PET-OMAD-S (machine-learned potential) gives 2H-AlCuO2 (remark: without LO-TO splitting) a maximum zone-center phonon frequency (no LO-TO splitting) of 823 1/cm. When AlCuO2 (rhombohedral delafossite, R-3m) is measured, the highest zone-centre phonon is 767.2 cm⁻¹ (Raman spectroscopy). PBEsol gives ordered Mg0.25Zn0.75Se in I-42m (remark: without LO-TO splitting) a maximum zone-center phonon frequency (no LO-TO splitting) of 292 1/cm. PBEsol predicts that rutile IrO2 (at 9 GPa) (remark: without LO-TO splitting) has a maximum zone-center phonon frequency (no LO-TO splitting) of 801 1/cm. Measurements on IrO2 (rutile, P42/mnm) at ambient pressure find a highest zone-centre phonon of 752 cm⁻¹ (Raman scattering). MACE-MPA-0 (machine-learned potential) predicts that Ta2VWC2 in P3m1 (remark: without LO-TO splitting) has a maximum zone-center phonon frequency (no LO-TO splitting) of 604 1/cm.